Calculated properties

crystal; space group; theory; remark; result; lab value
tetragonal In5NaSe8; P-42m; r2SCAN+rVV10; -; "mean Bader basin volume (Na) 10.5 Å³; mean Bader basin volume (In) 21.2 Å³; mean Bader basin volume (Se) 37.7 Å³"; -
tetragonal Co9GaV2; P4/mmm; r2SCAN; -; "interband ε2 (3 eV) 24; interband ε2 (5 eV) 6.3"; -
Sc2IrPd; P4/mmm; r2SCAN; -; "plasma frequency 5.83 eV; rms Fermi velocity 7.38 ×10⁵ m/s; resistivity times mean free path 10.9 ×10⁻¹⁶ Ω m²; lowest plasma frequency 4.88 eV; highest plasma frequency 6.25 eV; resistivity times mean free path along best axis 9.44 ×10⁻¹⁶ Ω m²"; -
monoclinic NNb3O7Sr; Cm; r2SCAN; -; electron mass (along b) 0.66 m_e; -
triclinic C18H34N4O10U; P-1; r2SCAN+rVV10; -; "mean Bader charge (N) -0.19 e; mean Bader charge (H) 0.03 e; mean Bader charge (U) 3.06 e; mean Bader charge (C) 0.23 e; mean Bader charge (O) -0.76 e"; -
CrB-type BMn; -; r2SCAN; -; "colour CIELAB (L*) 77; colour CIELAB (a*) -2; colour CIELAB (b*) 3; colour CIELAB (C*) 4"; -
tetragonal AlNi14Sb; P4/mmm; r2SCAN; -; site moments (Al) -0.04 μB; -
monoclinic C8H16N4S2; C2/c; r2SCAN+rVV10; -; "electron density of states mass 9.6 m_e; effective density of conduction states at 300 K 7.4e+20 per cm³; distance to the next conduction band 0.00 eV; hole mass 4.0 m_e; hole density of states mass 9.2 m_e; effective density of valence states at 300 K 7e+20 per cm³"; -
monoclinic ordered In0.5Al0.5I2; P21/m; r2SCAN+rVV10; -; "electron density of states mass 2.2 m_e; effective density of conduction states at 300 K 8.1e+19 per cm³; distance to the next conduction band 0.12 eV; hole mass 1.1 m_e; hole density of states mass 1.2 m_e; effective density of valence states at 300 K 3.2e+19 per cm³"; -
orthorhombic HfNbZr6; Amm2; r2SCAN; -; "mean Bader charge (Hf) -0.09 e; mean Bader charge (Zr) 0.27 e; mean Bader charge (Nb) -1.53 e"; -
cubic CoN6O12Tl3; Fm-3; HSE06; -; computed band gap 2.91 eV; -
orthorhombic CoMn3P2; Pmc21; r2SCAN; -; "elastic constant (C11) 287 GPa; elastic constant (C12) 131 GPa; elastic constant (C13) 83.5 GPa; elastic constant (C22) 349 GPa; elastic constant (C23) 86.0 GPa; elastic constant (C33) 277 GPa"; -
Ca5MnO6; C2/m; r2SCAN+U; -; "nearest neighbours (Mn–O) 2.32 Å; nearest neighbours (Ca–O) 2.35 Å"; -
Mn5Fe(PO4)6; P1; r2SCAN+U; -; "elastic constant (C44) 61.8 GPa; elastic constant (C55) 61.6 GPa; elastic constant (C66) 25.7 GPa; elastic constant (C14) 1.4 GPa; elastic constant (C15) -2.4 GPa; elastic constant (C16) -14.3 GPa"; -
monoclinic CuRbSe3Zr; P21/m; HSE06; -; "computed least direct gap 1.06 eV; computed band gap with spin-orbit coupling 0.97 eV"; CuRbSe3Zr (Cmcm): band gap = 0.95 eV (diffuse reflectance)
tetragonal Au2La5Sb; I4/mcm; r2SCAN; -; states at Fermi level with spin-orbit coupling 0.93 per eV per atom; -
Sc6SnAs2Se3; C2/m; r2SCAN; -; "electrons per atom (filled shells, Sc 3d) 1.8; band centre from the Fermi level (filled shells, Sc 3d) -3.00 eV; electrons per atom (filled shells, Sn 5s) 1.4; band centre from the Fermi level (filled shells, Sn 5s) -7.73 eV; electrons per atom (filled shells, Sn 5p) 3.3; band centre from the Fermi level (filled shells, Sn 5p) -2.06 eV"; -
rhombohedral Br8CsCuIn2; R-3; r2SCAN+rVV10; -; "mean Bader basin volume (Cs) 39.5 Å³; mean Bader basin volume (Cu) 13.1 Å³; mean Bader basin volume (In) 19.1 Å³; mean Bader basin volume (Br) 36.0 Å³"; -
trigonal Ba3LaO9Sn2; P-3m1; r2SCAN; -; volume 15.9 Å³ per atom; -
Mg2ZnAsN; P4/mmm; r2SCAN shifted to the HSE06 gap; -; "computed onset above band gap 0.35 eV; onset of direct absorption at 10 per μm 2.38 eV; direct absorption at 589 nm 8.2 per μm; efficiency of an ideal solar cell 0.5 μm thick by direct absorption 16.9 %"; -
hexagonal AsCrZr; P-62m; r2SCAN; -; "site moments (Zr) -0.31 μB; site moments (Cr) 2.81 μB"; -
orthorhombic Mn2O6Te; Pbcm; r2SCAN+U; -; magnetisation 0.96 T; -
hexagonal Al3C4Zr2; P63/mmc; r2SCAN; -; "field gradient Vzz (Zr) -0.23 ×10²¹ V/m²; field gradient's asymmetry (Zr) 0.00; quadrupole coupling size (Zr) 0.963 MHz; highest NQR line (Zr) 0.289 MHz"; -
tetragonal FeGe2NiY; I-4m2; r2SCAN; metallic, and in good metals electrons carry most of the heat; "bulk over shear modulus 2.12; longitudinal sound speed 5.18 km/s; transverse sound speed 2.79 km/s; mean sound speed 3.11 km/s; Debye temperature 366 K; minimum lattice thermal conductivity 0.93 W/(m K)"; -